Simulation summary

## Mn5Ti4O18 [P-1]
r²SCAN results
highest magnetic moment on any atom: 2.49 Bohr magnetons
Js: 0.00 T
E(lowest non-FM order) − E(FM): -13 meV per magnetic atom

## AlV(BO3)2 [R-3]
r2SCAN+U results
remark: the magnetic order is undecided
highest magnetic moment on any atom: 1.60 Bohr magnetons
Js: 0.28 T
E(lowest non-FM order) − E(FM): 0.0 meV per magnetic atom

## VO [C2/m]
r2SCAN+U results
highest magnetic moment on any atom: 2.15 Bohr magnetons
Js: 0.00 T
E(lowest non-FM order) − E(FM): -450 meV per magnetic atom

## PtBa₄ [R3̄m]
r2SCAN+rVV10 results
highest magnetic moment on any atom: 0.14 Bohr magnetons
Js: 0.00 T
magnitude of the spin polarization at the Fermi level: 19 %

## Heusler Co2ZrSn [Fm-3m]
r²SCAN results
highest magnetic moment on any atom: 1.25 Bohr magnetons
Js: 0.38 T
magnitude of the spin polarization at the Fermi level: 100 %
E(lowest non-FM order) − E(FM): 119 meV per magnetic atom
measured: saturation moment per atom 0.41 μB

## MgSc3N4 [Pm-3m]
r²SCAN results
highest magnetic moment on any atom: 0.20 Bohr magnetons
Js: 0.08 T
magnitude of the spin polarization at the Fermi level: 64 %
E(lowest non-FM order) − E(FM): 6 meV per magnetic atom

## V₈O₁₀CF₈ [P1̄]
r2SCAN+U results
highest magnetic moment on any atom: 1.53 Bohr magnetons
Js: 0.57 T
E(lowest non-FM order) − E(FM): 2 meV per magnetic atom

## V₂B₂C [R3̄m]
r²SCAN results
highest magnetic moment on any atom: 0.39 Bohr magnetons
Js: 0.00 T
magnitude of the spin polarization at the Fermi level: 0.00 %
E(lowest non-FM order) − E(FM): -6 meV per magnetic atom

## Rb4FeCrO8 [Cm]
r2SCAN+U results
remark: the magnetic order is undecided
highest magnetic moment on any atom: 1.43 Bohr magnetons
Js: 0.00 T
E(lowest non-FM order) − E(FM): 0.0 meV per magnetic atom

## FeTaB₃ [Cmcm]
r²SCAN results
highest magnetic moment on any atom: 1.70 Bohr magnetons
Js: 0.00 T
magnitude of the spin polarization at the Fermi level: 0.00 %
E(lowest non-FM order) − E(FM): -61 meV per magnetic atom

## Ce2O2Se [P-3m1]
r²SCAN results
highest magnetic moment on any atom: 0.90 Bohr magnetons
Js: 0.00 T
E(lowest non-FM order) − E(FM): -1.9 meV per magnetic atom

## Nb6AlSn [Pm-3]
r²SCAN results
remark: the magnetic order is undecided
highest magnetic moment on any atom: 0.11 Bohr magnetons
Js: 0.11 T
magnitude of the spin polarization at the Fermi level: 6 %
E(lowest non-FM order) − E(FM): 1 meV per magnetic atom

## W3Mn [Fm-3m]
r²SCAN results
highest magnetic moment on any atom: 2.74 Bohr magnetons
Js: 0.35 T
magnitude of the spin polarization at the Fermi level: 48 %
E(lowest non-FM order) − E(FM): 87 meV per magnetic atom

## BaCoS₂O₈ [P4/ncc]
r2SCAN+U results
remark: the magnetic order is undecided
highest magnetic moment on any atom: 2.53 Bohr magnetons
Js: 0.00 T
E(lowest non-FM order) − E(FM): 0.0 meV per magnetic atom

## WOF2 [I4/mcm]
r2SCAN+U results
remark: the magnetic order is undecided
highest magnetic moment on any atom: 0.94 Bohr magnetons
Js: 0.39 T
magnitude of the spin polarization at the Fermi level: 100 %

## YCuO3 [Pnma]
r2SCAN+U results
highest magnetic moment on any atom: 0.85 Bohr magnetons
Js: 0.00 T

## RhLa₄H₁₂ [Im3̄m]
r²SCAN results
highest magnetic moment on any atom: 0.50 Bohr magnetons
Js: 0.00 T
magnitude of the spin polarization at the Fermi level: 0.00 %
E(lowest non-FM order) − E(FM): -15.2 meV per magnetic atom

## PbCuGe2O6 [Pbca]
r2SCAN+U results
remark: the magnetic order is undecided
highest magnetic moment on any atom: 0.73 Bohr magnetons
Js: 0.00 T
E(lowest non-FM order) − E(FM): 0.0 meV per magnetic atom

## SnCoFe₆ [R3̄m]
r²SCAN results
highest magnetic moment on any atom: 2.99 Bohr magnetons
Js: 2.06 T
magnitude of the spin polarization at the Fermi level: 34 %
E(lowest non-FM order) − E(FM): 52 meV per magnetic atom

## V₂O [P4₂/mnm]
r²SCAN results
highest magnetic moment on any atom: 1.18 Bohr magnetons
Js: 0.00 T
magnitude of the spin polarization at the Fermi level: 0.00 %
E(lowest non-FM order) − E(FM): -50 meV per magnetic atom

## MnBi₂O₄ [P4₂/mbc]
r2SCAN+U results
highest magnetic moment on any atom: 4.21 Bohr magnetons
Js: 0.00 T
E(lowest non-FM order) − E(FM): -17 meV per magnetic atom

## CuMoTi₂ [P4/nmm]
r²SCAN results
remark: the magnetic order is undecided
highest magnetic moment on any atom: 0.32 Bohr magnetons
Js: 0.08 T
magnitude of the spin polarization at the Fermi level: 10 %
E(lowest non-FM order) − E(FM): 0.0 meV per magnetic atom

## Sn₂In₄Hg₂Mn [P2/m]
r²SCAN results
highest magnetic moment on any atom: 3.77 Bohr magnetons
Js: 0.00 T
magnitude of the spin polarization at the Fermi level: 0.00 %
E(lowest non-FM order) − E(FM): -16 meV per magnetic atom

## C15 Fe₂Ti [Fd3̄m]
r²SCAN results
highest magnetic moment on any atom: 2.49 Bohr magnetons
Js: 0.99 T
magnitude of the spin polarization at the Fermi level: 6 %
measured: Fe2Ti (P63/mmc): ordered moment 1.4 μB (for Fe, the largest, on the 6h site, at 4 K)

## Mo₃FeCa₂O₁₂ [C2/c]
r2SCAN+U results
remark: the magnetic order is undecided
highest magnetic moment on any atom: 3.57 Bohr magnetons
Js: 0.21 T
E(lowest non-FM order) − E(FM): -1 meV per magnetic atom

## Ti₄Sb₂O [I4/mmm]
r²SCAN results
highest magnetic moment on any atom: 0.86 Bohr magnetons
Js: 0.00 T
magnitude of the spin polarization at the Fermi level: 0.00 %
E(lowest non-FM order) − E(FM): -43 meV per magnetic atom

## NiMg₃O₄ [R3̄m]
r2SCAN+U+rVV10 results
remark: the magnetic order is undecided
highest magnetic moment on any atom: 1.69 Bohr magnetons
Js: 0.32 T
E(lowest non-FM order) − E(FM): 0.0 meV per magnetic atom

## PtBi₄Pb₃Ba₈O₂₄ [R3̄]
r2SCAN+rVV10 results
remark: the magnetic order is undecided
highest magnetic moment on any atom: 0.08 Bohr magnetons
Js: 0.01 T
magnitude of the spin polarization at the Fermi level: 18 %

## NbMn₃O₈ [P2]
HSE06 results
remark: the magnetic order is undecided
highest magnetic moment on any atom: 3.27 Bohr magnetons
Js: 0.20 T
E(lowest non-FM order) − E(FM): -4 meV per magnetic atom

## VSO4 [Cmcm]
r²SCAN results
highest magnetic moment on any atom: 2.24 Bohr magnetons
Js: 0.00 T
E(lowest non-FM order) − E(FM): -46 meV per magnetic atom

## V₂Se [P4/nmm]
r2SCAN+rVV10 results
remark: the magnetic order is undecided
highest magnetic moment on any atom: 0.79 Bohr magnetons
Js: 0.00 T
magnitude of the spin polarization at the Fermi level: 0.00 %

## ZrMn₃Rb₄O₂F₁₀ [P4/mmm]
r2SCAN+rVV10 results
highest magnetic moment on any atom: 4.19 Bohr magnetons
Js: 0.00 T
E(lowest non-FM order) − E(FM): -46 meV per magnetic atom